We ran DFT-PBE on SnSiGe2 (Pmm2) and found that its lowest optical phonon at the zone centre (negative if imaginary) is 71.00 cm⁻¹.

When hexagonal Rb2CdHfSe4 (rubidium cadmium hafnium selenide) (#187) (biaxial ε∥ = +1.5%, (0001) plane) is calculated with optB88-vdW (remark: doubtful), the density of states within about 0.2 eV of the Fermi level is 0.581 states/eV per atom.

When Al3SbAs2 (P3m1) (-4.5% biaxial strain in the (0001) plane, other dimensions held) is calculated with DFT-PBE (remark: doubtful: the gap is so narrow that the bands may be inverted), the electron effective mass is 0.31 m_e.

When trigonal AsGa5InP5 (#156) (+1% [0001] uniaxial strain) is calculated with PET-MAD-S 1.6+D3(BJ) (machine-learned potential), the volume is 21 Å³/atom.

When orthorhombic CoCuGe2 (cobalt copper germanide) (#31) (biaxial ε∥ = +1%, (100) plane) is calculated with DFT-PBEsol, the volume is 14 Å³/atom.

When rocksalt zirconium nitride (#225) is calculated with DFT-PBE, the density of states within about 0.2 eV of the Fermi level is 0.338 states/eV per atom, the mean Fermi velocity is 10.07 10⁵ m/s, the shear modulus (Hill average) is 151.4 GPa, the Young's modulus (Hill average) is 378.1 GPa, the elastic constant C11 is 534.2 GPa and the elastic constant C12 is 108.5 GPa. Experimentally, ZrN (Fm-3m) has a shear modulus of 160 GPa, a Young's modulus of 510 GPa (fcc), a C11 of 471 GPa (rock salt) and a C12 of 88 GPa (rock salt).

We ran DFT-r2SCAN on monoclinic cadmium metastannate (#12) (biaxial ε∥ = -3%, (001) plane) and found that its calculated band gap is 1.1 eV. Experimentally, unstrained CdSnO3 (perovskite) has a band gap of 3.0 eV.

We ran HSE03 on tetragonal In2AlN3 (indium aluminum nitride) (#119) and found that its calculated band gap is 1.2 eV.

We ran DFT (LDA) on NbPI (P3m1) and found that its density of states within about 0.2 eV of the Fermi level is 1.009 states/eV per atom and its mean Fermi velocity is 2.986 10⁵ m/s.

When hexagonal MoNbS4 (molybdenum niobium sulfide) (#187) (biaxial ε∥ = +2.4%, (0001) plane) is calculated with DFT (LDA), the volume is 18 Å³/atom.

When tetragonal BaSrZr2O6 (barium strontium zirconium oxide) (#123) ((001)-plane biaxial strain: +2%, cell clamped out of plane) is calculated with HSE06@PBE, the calculated band gap is 5.0 eV.

We ran DFT-r2SCAN on CaNi2O4 (I41/a) and found that its largest spin moment on one atom is 0.861 μB.

We ran DFT-PBEsol on tetragonal titanium dioxide (#137) (using the HfO2 cell parameters) and found that its lowest optical phonon at the zone centre (negative if imaginary) is -123.8 cm⁻¹, its mean electronic relative permittivity is 8.714, its long-wavelength refractive index (mean over directions) is 2.952 and its birefringence (extraordinary less ordinary index) is -0.582. Experiment gives unstrained TiO2 (anatase, I41/amd) a refractive index of 2.52. Experiment gives unstrained TiO2 (rutile, P42/mnm) an electronic permittivity of 7.3 (square of refractive index) and a size of the birefringence of 0.287 (mean value).

When orthorhombic LaNbSi2 (lanthanum niobium silicide) (#31) is calculated with DFT-PBE, the density is 6.017 g/cm³, the mean distance to the nearest neighbour is 2.639 Å, the lattice constant a is 3.823 Å, the lattice constant b is 7.697 Å, the lattice constant c is 5.402 Å and the mean distance from the La site to its 7 nearest neighbours is 3.114 Å.

When Cd2SeTe (P-4m2) is calculated with DFT-PBEsol, the lattice constant a is 4.459 Å, the lattice constant c is 6.280 Å, the density is 5.738 g/cm³ and the mean distance to the nearest neighbour is 2.697 Å.

We ran DFT-PBEsol on D022 VNi3 (I4/mmm) (at 1.5 GPa) and found that its volume is 11 Å³/atom. Measurements on VNi3 (I4/mmm) at ambient pressure find a volume of 11.14 Å³/atom (diffraction).

We ran DFT-PBE on orthorhombic CMo2N4Nb3 (#38) (biaxial ε∥ = -1.5%, (001) plane) and found that its longest distance from Mo to its first shell of neighbours is 2.202 Å and its strain normal to the (001) plane is 0.835 %.

We ran GFN1-xTB (tight binding) on β-copper(I) tetraiodomercurate(II) (#121) and found that its elastic constant C33 is 29.98 GPa, its elastic constant C44 is 14.66 GPa, its Poisson's ratio (Hill average) is 0.243, its longitudinal speed of sound in a polycrystal is 2.393 km/s, its transverse speed of sound in a polycrystal is 1.394 km/s and its elastic Debye temperature is 142.8 K.

When GeSi3O8 (P2/m) (+2% uniaxial strain along [100]) is calculated with DFT-PBEsol, the energy relative to the unstrained cell is 2.648 meV/atom and the uniaxial stress, positive in tension is 5.467 GPa.

We ran DFT-PBEsol on tetragonal AsN4Pb2Tl (#82) (under 4 GPa) and found that its volume is 16 Å³/atom.

When trigonal PtSe2Te2Ti (#156) (biaxial ε∥ = +1.5%, (0001) plane) is calculated with PBE+D3(BJ), the lattice constant a is 3.837 Å, the lattice constant c is 21.88 Å, the density is 7.808 g/cm³, the mean distance to the nearest neighbour is 2.626 Å, the shortest distance from Ti to its first shell of neighbours is 2.577 Å and the longest distance from Ti to its first shell of neighbours is 2.815 Å.

We ran SCAN on delta-TiH2 (Fm-3m) (+1.2% uniaxial strain along [111]) and found that its volume is 7 Å³/atom. In experiments on unstrained TiH2 (Fm-3m), the volume is 7.25 Å³/atom (diffraction).

When monoclinic Mg3Zn5S8 (magnesium zinc sulfide) (#6) is calculated with LAK, the calculated band gap is 3.6 eV.

We ran rev-vdW-DF2 on tetragonal GaN5O14 (#82) (biaxial ε∥ = +1.5%, (001) plane) (remark: doubtful) and found that its hole mass (harmonic mean over directions) is 8.866 m_e.